Simulation summary

- SrCaBiTaO6 (space group R3): r2SCAN average volume per atom 14 Å³ per atom
- VSeS (space group Imma), (100) facet: PBEsol WF 5.4 eV
- Y6Ge17 (space group P-62m): r2SCAN average surface energy γ_avg of the Wulff particle 0.56 J m⁻², area fraction of the dominant facet family in the Wulff shape 54 %, flatness of the Wulff polyhedron 2.59, elongation of the Wulff shape 1, ECS sphericity 0.80, E_form (5 nm NP) -0.320 eV per atom
- Sb2O5 (space group C2221): HSE06 average volume per atom 13 Å³ per atom [measured: Sb2O5 (C2/c): volume 11.37 Å³/atom (diffraction)]
- SnClF3 (space group I41/a), (231) surface: r2SCAN IP 8.6 eV
- RbHf4N5 (space group R-3m): PBEsol magnetic moment 0.0 Bohr magnetons per atom
- Ti15Ga5Sn4 (space group Cmcm): r2SCAN shear modulus 74 GPa, tensile modulus 183 GPa
- AlTa2O6 (space group P42/mnm): r2SCAN theoretical density 8.36 g cm⁻³, decomposition energy (negative if stable) 34 meV/atom, cohesive energy per atom 7.13 eV per atom
- ZrTiN2 (space group R-3m): r2SCAN shear modulus 151 GPa, tensile modulus 380 GPa
- Ta2VC3 (space group P-3m1), interstitial H: r2SCAN E_b of one added H atom -1.28 eV, relaxation volume of one H interstitial 2.6 Å³, change in total cell magnetisation on addition of one hydrogen atom 0.15 μB
- Li3Ti3Mo4Si4N16 (space group P2/m): r2SCAN theoretical density 4.95 g cm⁻³, decomposition energy (negative if stable) 31 meV/atom, cohesive energy per atom 5.71 eV per atom, electronic density of states at the Fermi level N(E_F) 0.08 per eV per atom
- Sr3BiCuTi3O12 (space group Cc): r2SCAN largest atom-resolved magnetic moment 0.92 μB, min(E_non-FM) − E_FM -161 meV per magnetic atom
- Ba2Sc2O5 (space group P4/mbm): HSE06 computed bandgap energy 4.0 eV
- Cd2GeSiAs4 (space group I-42m): r2SCAN magnetic moment 0.0 Bohr magnetons per atom
- Pt3Si (space group Pnma), (101) surface: r2SCAN surface energy per unit area 1.6 J m⁻²
- Ni5Rh2Ga (space group P4/mmm): r2SCAN theoretical density 9.99 g cm⁻³, decomposition energy (negative if stable) 77 meV/atom, cohesive energy per atom 4.75 eV per atom, electronic density of states at the Fermi level N(E_F) 0.44 per eV per atom